Simulation summary

- SnPtS₄ (tin platinum sulfide) (P2/m, No. 10), (001) in-plane biaxial strain of +2%: PET-OMAD-S+D3(BJ) (machine-learned potential) volume 19.0 Å^3/atom
- WC-type tantalum arsenide: PET-OMAD-S (machine-learned potential) volume 17.1 Å^3/atom
- ordered BaZr₀.₅Ti₀.₅O₃ (P4/mmm, No. 123): DFT (LDA) calculated energy band gap 2.12 eV [measured: BaZr0.5Ti0.5O3 (alloy, Pm-3m): band gap 3.3 eV (diffuse reflectance)]
- NbW2CN2 (P3m1), at 4 GPa: LAK density of states within about 0.4 eV of the Fermi energy 0.497 states/eV per atom
- Zr₂TiMoS₈ (zirconium titanium molybdenum sulfide) (P2/m, No. 10): rev-vdW-DF2 minimum distance from Mo to its nearest neighbors 2.461 Å, first-shell Mo bond distance (max.) 2.461 Å
- TaNbN2 (P-6m2), +3% biaxial strain in the (0001) plane, other dimensions held: DFT-PBE density of states within about 0.2 eV of the Fermi energy 0.225 states/eV per atom, average electron speed at the Fermi level 4.482 10⁵ m/s, E_strained − E_unstrained 45.95 meV per atom, mean in-plane normal stress in the tension-positive convention 21.31 GPa
- BaSrSb (barium strontium antimonide) (Imm2, No. 44): MACE-MPA-0 (machine-learned potential) lowest optical phonon frequency at Γ (imaginary shown as negative) 40.69 1/cm
- Sn2GeSeTe2 (P-3m1): DFT-PBEsol cell parameter a 4.254 Å, lattice constant c 10.58 Å, volumetric mass density 6.453 g cm⁻³, mean distance to the closest neighbouring atom 2.975 Å, minimum distance from Ge to its nearest neighbors 2.968 Å, first-shell Ge bond distance (max.) 2.968 Å
- cesium manganese iodide (CsMnI₃) (P6₃/mmc, No. 194): MACE-MPA-0 (machine-learned potential) volume 42.8 Å^3/atom [measured: volume 40.42 Å³/atom (diffraction)]
- 1T-palladium ditelluride: DFT-PBE volume 25.1 Å^3/atom [measured: volume 23.90 Å³/atom (113 K, diffraction)]
- Fe₂AsI, sheet, uniaxial strain εyy = +0.5%, y in-plane and ⊥ shortest lattice vector: DFT-PBE net magnetization 1.33 μ_B/atom
- TaSnSe₄ (tantalum tin selenide), sheet: DFT-r2SCAN (remark: doubtful: it includes the strain energy of another functional's geometry) formation energy per atom -0.63 eV per atom